First-principles data

Crystal & Symmetry & System & Functional & Remark & Result & observed \\
\hline
ordered Mg0.5Zn0.5O & Cmmm, No. 65 & (001) in-plane biaxial strain of +0.75% & PET-OMAD-S (machine-learned potential) & - & directionally averaged lattice thermal conductivity κL at room temperature 25.88 W/m-K; mean phonon thermal conductivity κph at room temperature, excluding phonon-isotope scattering 27.37 W/m-K & - \\
SiTe2 & I-42d, No. 122 & - & DFT (PBEsol) & doubtful: two programs disagree under PBEsol & directionally averaged lattice thermal conductivity κL at room temperature 1.434 W/m-K; 300 K lattice thermal conductivity (LTC) transverse to the c axis 1.285 W/m-K; lattice thermal conductivity κL along c at room temperature 1.731 W/m-K; mean phonon thermal conductivity κph at room temperature, excluding phonon-isotope scattering 1.463 W/m-K & - \\
GaBN2 & Pmc2_1, No. 26 & - & r2SCAN meta-GGA & - & directionally averaged lattice thermal conductivity κL at room temperature 60.86 W/m-K; mean phonon thermal conductivity κph at room temperature, excluding phonon-isotope scattering 65.28 W/m-K & - \\
CdI2-type HfSe2 & - & uniaxial strain ε = +0.5% along [0001] & PET-OMat-S+D3(BJ) (machine-learned potential) & - & directionally averaged lattice thermal conductivity κL at room temperature 6.685 W/m-K; 300 K lattice thermal conductivity (LTC) transverse to the c axis 9.065 W/m-K; lattice thermal conductivity κL along c at room temperature 1.925 W/m-K; mean phonon thermal conductivity κph at room temperature, excluding phonon-isotope scattering 6.761 W/m-K & - \\
InGaBAs3 & Cm, No. 8 & - & r2SCAN meta-GGA & doubtful & directionally averaged lattice thermal conductivity κL at room temperature 20.82 W/m-K; mean phonon thermal conductivity κph at room temperature, excluding phonon-isotope scattering 21.12 W/m-K & - \\
beta-GaSe & P6_3/mmc, No. 194 & - & r2SCAN+D3(BJ) & - & directionally averaged lattice thermal conductivity κL at room temperature 18.38 W/m-K; 300 K lattice thermal conductivity (LTC) transverse to the c axis 26.61 W/m-K; lattice thermal conductivity κL along c at room temperature 1.919 W/m-K; mean phonon thermal conductivity κph at room temperature, excluding phonon-isotope scattering 19.40 W/m-K & GaSe (P-6m2): thermal conductivity = 16.2 W/(m K) (single crystal, in the basal plane, 300 K, read from curves of Guseinov & Rasulov 1966), thermal conductivity = 2 W/(m K) (single crystal, along c, 300 K, read from curves of Guseinov & Rasulov 1966) \\
layered LiCoO2 & R-3m, No. 166 & - & r2SCAN meta-GGA & - & directionally averaged lattice thermal conductivity κL at room temperature 31.54 W/m-K; 300 K lattice thermal conductivity (LTC) transverse to the c axis 42.88 W/m-K; lattice thermal conductivity κL along c at room temperature 8.846 W/m-K; mean phonon thermal conductivity κph at room temperature, excluding phonon-isotope scattering 32.22 W/m-K & thermal conductivity = 4 W/(m K) (polycrystal, 280 K, steady-state) \\
MgCdSSe & Pmm2 & - & PET-MAD-S 1.6+D3(BJ) (machine-learned potential) & - & directionally averaged lattice thermal conductivity κL at room temperature 9.182 W/m-K; mean phonon thermal conductivity κph at room temperature, excluding phonon-isotope scattering 9.553 W/m-K & - \\
HfSeS & P3m1, No. 156 & 1/1 superlattice & PET-OMAD-S+D3(BJ) (machine-learned potential) & - & directionally averaged lattice thermal conductivity κL at room temperature 9.015 W/m-K; 300 K lattice thermal conductivity (LTC) transverse to the c axis 11.92 W/m-K; lattice thermal conductivity κL along c at room temperature 3.205 W/m-K; mean phonon thermal conductivity κph at room temperature, excluding phonon-isotope scattering 9.130 W/m-K & - \\
In2AlN3 & P-3m1 & at 6 GPa & PET-OMat-S (machine-learned potential) & - & directionally averaged lattice thermal conductivity κL at room temperature 7.973 W/m-K; 300 K lattice thermal conductivity (LTC) transverse to the c axis 7.797 W/m-K; lattice thermal conductivity κL along c at room temperature 8.324 W/m-K; mean phonon thermal conductivity κph at room temperature, excluding phonon-isotope scattering 7.979 W/m-K & - \\
Cu2AlGaO4 & P-3m1 & 1 + 1 superlattice & PET-MAD-S 1.6 (machine-learned potential) & - & directionally averaged lattice thermal conductivity κL at room temperature 32.10 W/m-K; 300 K lattice thermal conductivity (LTC) transverse to the c axis 29.52 W/m-K; lattice thermal conductivity κL along c at room temperature 37.27 W/m-K; mean phonon thermal conductivity κph at room temperature, excluding phonon-isotope scattering 32.75 W/m-K & - \\
1T-ZrS2 & P-3m1 & - & rev-vdW-DF2 & - & directionally averaged lattice thermal conductivity κL at room temperature 12.06 W/m-K; 300 K lattice thermal conductivity (LTC) transverse to the c axis 16.20 W/m-K; lattice thermal conductivity κL along c at room temperature 3.790 W/m-K; mean phonon thermal conductivity κph at room temperature, excluding phonon-isotope scattering 12.25 W/m-K & thermal conductivity = 2.22 W/(m K) \\